Q: What does PBE give for HfZrO4 (space group P-4m2) (-0.5% biaxial strain in the (001) plane)?
A: The total energy per atom referenced to zero strain is 1.117 meV atom⁻¹ and the direction-averaged in-plane stress σ_ip (positive for tension) is -2.784 GPa.

Q: What does HSE06@PBE give for AlB5N6 (space group P-62m)?
A: The calculated energy band gap is 5.21 eV.

Q: What does PBE+D3(BJ) give for P-copper tungsten sulfide (+1.5% equibiaxial strain in (001))?
A: The softest optical mode frequency at q = 0 (negative if unstable) is 91.71 cm-1 and the average high-frequency dielectric constant is 6.310.

Task: estimate the LDA result for PbZnBiCl (space group P-6m2) (+1% biaxial strain in the (0001) plane).
Answer: density of states within about 0.2 eV of the Fermi energy 0.264 states/eV per atom

Q: What does MACE-MPA-0 (machine-learned potential) give for LaBiSc2O6 (lanthanum bismuth scandium oxide) (space group R32)?
A: The softest optical mode frequency at q = 0 (negative if unstable) is -112.3 cm-1.

Q: What does PET-OMat-S (machine-learned potential) give for the Mg-Pt-Pb compound Mg2PtPb (space group P63/mmc)?
A: The volume is 21.0 Å³/atom.

Task: estimate the PBEsol result for SnGe (tin germanide) (space group Pm).
Answer: density of states within about 0.4 eV of the Fermi energy 0.088 states/eV per atom

Experimentally, Se (P3221) at ambient pressure has a smallest direct gap of 1.95 eV (at an unstated temperature).
Task: estimate the r2SCAN+D3(BJ) result for trigonal Se (space group P3221) (at 4 GPa).
Answer: calculated E_g (direct) 0.613 eV

Q: What does PBE give for Hf3Zr2CN4 (space group R3m) (+2% equibiaxial strain in (10-10))?
A: The density of states within about 0.2 eV of the Fermi energy is 0.300 states/eV per atom.

Q: What does PBE+D3 give for GaAlN2 (gallium aluminum nitride) (space group P3m1) (P3m1 ordering, 50% unlike pairs)?
A: The energy relative to the P3m1 ordering with 17% unlike pairs is 0.120 meV atom⁻¹.

Task: estimate the LDA+SOC result for a two-dimensional crystal of MoReS4 (molybdenum rhenium sulfide).
Answer: work function 4.79 eV

Q: What does PET-OMAD-S (machine-learned potential) give for TiTa4NbC6 (titanium tantalum niobium carbide) (space group Cm) (ε_[010] = -3%, uniaxial)?
A: The volume is 10.7 Å³/atom.